Within r2SCAN+D3(BJ), In₂CAt₂ (P3̄m1, trigonal) is found to have a computed band-gap energy of 0.00 eV.
Ga₂CuIr₂CrHf₂ (P4̄m2, tetragonal) was studied in DFT-LDA, where its computed band-gap energy equals 0.00 eV.
Within r2SCAN meta-GGA, AgTi₆Se₈ (R3̄, rhombohedral) is found to have a computed band-gap energy of 0.00 eV.
Cu₂La₃O₇ (I4/mmm, tetragonal) was studied in PBEsol+DMFT, where its computed band-gap energy equals 0.00 eV.
Co₃W (R3̄m, rhombohedral) was studied in r2SCAN meta-GGA, where its computed band-gap energy equals 0.00 eV.
W₂ZrS₄Se₂ (P3̄m1, trigonal) was studied in HSE06 hybrid DFT, where its computed band-gap energy equals 0.00 eV.
When TaTe2 (C2/m) at ambient pressure is measured, the band gap is 0 eV (metallic, no gap). Within HSE12s, TaTe₂ (R3m, rhombohedral) (6 GPa) is found to have a computed band-gap energy of 0.00 eV.
NbInO₄ (C2/c, monoclinic) (same cell size and shape as BiNbO₄) was studied in r2SCAN meta-GGA (remark: doubtful: two programs disagree under PBEsol), where its computed band-gap energy equals 2.77 eV.
Within HISS, Mg₁₄Si₅O₂₄ (Pbam, orthorhombic) (under biaxial strain of +2% in the (001) plane) is found to have a computed band-gap energy of 7.61 eV.
Within PBEsol+SOC, PtCr₃ (Pm3̄m, cubic) is found to have a computed band-gap energy of 0.00 eV.
Rh8Cu (I4/mmm) (at 12 GPa) was studied in MS2, where its computed band-gap energy equals 0.00 eV.
Experimentally, unstrained NbC0.5 (alloy, orthorhombic) has a band gap of 0 eV (a metal, no gap). CNb₂ (P3̄m1, trigonal) (same cell size and shape as CV₂) was studied in LDA+SOC, where its computed band-gap energy equals 0.00 eV.
Measurements on unstrained GaN (zincblende, F-43m) find a band gap of 3.3 eV (low temperature). zincblende GaN (F4̄3m, cubic) (-2.4% uniaxial strain parallel to [110]) was studied in DFT (PBEsol), where its computed band-gap energy equals 1.66 eV.
Ni4B3 (Pnma) (at 3 GPa) was studied in DFT (PBEsol), where its computed band-gap energy equals 0.00 eV.
In experiments on WPbO4 (I41/a), the optical gap is 4.2 eV (room-temperature reflectance maximum). Within DD-r2SCANH, WPbO₄ (I4₁/amd, tetragonal) is found to have a computed band-gap energy of 5.81 eV.
Ni₂CoGe₄ (C2/m, monoclinic) was studied in optPBE-vdW, where its computed band-gap energy equals 0.00 eV.